First-principles data

Calculations on stishovite (SiO2) (space group P42/mnm) with DFT (r2SCAN) yield an effective mass of electrons of 0.44 mₑ. In the lab, SiO2 (amorphous) shows an electron mass of 0.5 m_e (film, tunnelling effective mass, thermally grown thin oxide, Fowler-Nordheim tunnelling). With rVV10, we obtain for an In substitutional on Sn (InSn) (site 3 of 5) in CdSn5S6 (space group Pm) (1 in 10) (remark: doubtful) a net magnetic moment of the simulation cell (spin only) of 0.437 μB and a highest spin magnetic moment among all atomic sites of 0.059 μB. With DFT-PBEsol, we obtain for the (0 0 1) facet of PdNi2 (space group C2/c) (4.2 Å film) a DOS within ~0.2 eV of EF of 1.899 states/eV per atom, a spin polarisation of the electronic states near the Fermi level of -77.38 % and a highest spin magnetic moment among all atomic sites of 0.795 μB. Calculations on an ultrathin sheet of Zr2N2ClBr (space group R3m) (3 layers) with DFT (r2SCAN) (remark: doubtful) yield an ionization energy of 6.85 eV. Calculations on Zn6SeSTe4 (space group C222) with DFT-PBE yield a mean Se–neighbor distance (4 nearest neighbors) of 2.545 Å. Calculations on the (10-11) facet of Ga3Ge2 (space group R-3m) (5.3 Å film) with DFT-PBE yield a surface formation energy of 0.31 J/m2. With DFT (r2SCAN), we obtain for a Zr substitutional on Hf (ZrHf) in C15 HfZn2 (space group Fd-3m) (1 in 8) a DOS within ~0.4 eV of EF of 0.900 states/eV per atom. With DFT-PBEsol, we obtain for corundum-type indium(III) oxide a V/N of 12.8 Å³ per atom. When In2O3 (R-3c) is measured, the volume is 12.61 Å³/atom (diffraction). With rev-vdW-DF2, we obtain for α-lead monoxide a V/N of 20.5 Å³ per atom. Experimentally, PbO (P4/nmm) has a volume of 19.83 Å³/atom (295 K, diffraction). Calculations on the (1 1 0) facet of CsKTe3 (space group Cmc21) (20.8 Å film) with DFT-PBE yield an ionization energy of 4.28 eV. Calculations on Te (tellurium) (space group Cmmm) with optB88-vdW yield a DOS within ~0.2 eV of EF of 0.613 states/eV per atom and a mean magnitude of the group velocity on the Fermi surface of 14.93 10⁵ m/s. With HSE06@PBE, we obtain for the (11-20) surface of MgGeN2 (space group P3m1) (6.4 Å film) an electron affinity (EA) of 3.62 eV.